Computed values

We ran B3LYP on orthorhombic Al3PAs2 in Imm2, orthorhombic (-3% biaxial strain in the (001) plane) and found that its computed min. direct gap is 2.893 eV.

When ScInAlN3 in P3m1 (-1% biaxial strain in the (0001) plane) is calculated with HSE06 hybrid DFT, the computed min. direct gap is 3.443 eV, the strain energy is 3.854 meV atom⁻¹ and the direction-averaged in-plane stress σ_ip (positive for tension) is -5.529 GPa.

When rhombohedral magnesium cadmium zinc sulfide MgCdZnS3 in R3m, rhombohedral is calculated with GW (G0W0 from r2SCAN), the computed min. direct gap is 3.175 eV.

When cubic GaN (-2% biaxial strain in the (110) plane) is calculated with PBEsol+D3, the computed min. direct gap is 1.685 eV. In experiments on unstrained GaN (zincblende, F-43m), the band gap is 3.23 eV (298 K).

We ran DD-RSH-CAM on triclinic NaGe2H3O5 in P1, triclinic and found that its computed min. direct gap is 5.968 eV.

We ran r2SCAN+D3(BJ)-ATM on Sr5CaO6 in C2/m and found that its computed min. direct gap is 3.910 eV.

We ran GW (G0W0 from HSE06) on orthorhombic rubidium barium tantalum oxide RbBa2TaO5 in Immm, orthorhombic (+0.8% biaxial strain in the (010) plane) and found that its computed min. direct gap is 5.044 eV.

We ran r2SCAN50 on tetragonal lithium aluminum selenide LiAlSe2 in P-4m2, tetragonal and found that its computed min. direct gap is 6.021 eV. As measured, LiAlSe2 (Pna21) has a band gap of 3.6 eV (powder, optical band gap).

We ran HSEsol on GeC in P-6m2 (-2% biaxial strain in the (0001) plane) and found that its computed min. direct gap is 2.828 eV.

We ran HSE06 hybrid DFT on BaTiNb2O8 in P-3m1 and found that its computed min. direct gap is 4.600 eV.

When zircon VLuO4 is calculated with DD-r2SCANH, the computed min. direct gap is 5.455 eV. When VLuO4 (I41/amd) is measured, the optical gap is 3.76 eV (at an unstated temperature, by optical absorption, on a single crystal).

When tetragonal In2LiSbTe2 in I-4m2, tetragonal (+1.5% biaxial strain in the (110) plane, other dimensions held) is calculated with HSE06 hybrid DFT, the computed min. direct gap is 1.019 eV, the strain energy is 2.999 meV atom⁻¹ and the direction-averaged in-plane stress σ_ip (positive for tension) is 0.919 GPa.

We ran SCAN on tetragonal BeMg3N2O in P4/mmm, tetragonal and found that its computed min. direct gap is 1.919 eV.

When monoclinic PbZnLiNaSe4 in Pc, monoclinic is calculated with HSE06 hybrid DFT, the computed min. direct gap is 1.653 eV and the directionally averaged hole effective mass (harmonic mean) is 0.526 m_0.

When Rb4I3BrF4 in Amm2 (+0.5% uniaxial strain along [001]) is calculated with DFT (PBEsol), the computed min. direct gap is 1.712 eV.

When orthorhombic GeS in Cmc2_1, orthorhombic (on the lattice of SnS) is calculated with DFT-LDA, the computed min. direct gap is 1.583 eV. Experiment gives unstrained GeS (Pnma) a smallest direct gap of 1.59 eV (single crystal, 295 K, photoreflectance).

When half-Heusler ZnLiAs (-1% uniaxial strain along [110]) is calculated with HSE06 hybrid DFT, the computed min. direct gap is 1.607 eV. Experiment gives unstrained ZnLiAs (F-43m) a band gap of 1.5 eV (direct).

We ran HSE06 hybrid DFT on tetragonal NaBO2 in I-42d, tetragonal (on the lattice of AgBO2) and found that its computed min. direct gap is 7.451 eV.

We ran sX-LDA on tetragonal ordered Ga0.25Al0.75As in P-4m2, tetragonal and found that its computed min. direct gap is 1.804 eV. When Ga0.25Al0.75As (alloy, F-43m) is measured, the smallest direct gap is 2.42 eV (300 K, Schottky barrier photoresponse).

We ran WC on tetragonal calcium bismuth oxide Ca4Bi2O in I4/mmm, tetragonal and found that its computed min. direct gap is 1.081 eV.

When chalcopyrite CuBSe2 (+0.5% biaxial strain in the (001) plane) is calculated with HSE12, the computed min. direct gap is 2.684 eV.

When rhombohedral BAl3Sb4 in R3m, rhombohedral (at 0.5 GPa) is calculated with HSE06 hybrid DFT (remark: doubtful), the computed min. direct gap is 0.214 eV.

When tetragonal Ge5Si in I-4m2, tetragonal (+1.6% biaxial strain in the (001) plane) is calculated with rSCAN, the computed min. direct gap is 0.493 eV.

We ran HSE06 hybrid DFT on rhombohedral lithium hydride LiH in R3m, rhombohedral and found that its computed min. direct gap is 4.242 eV.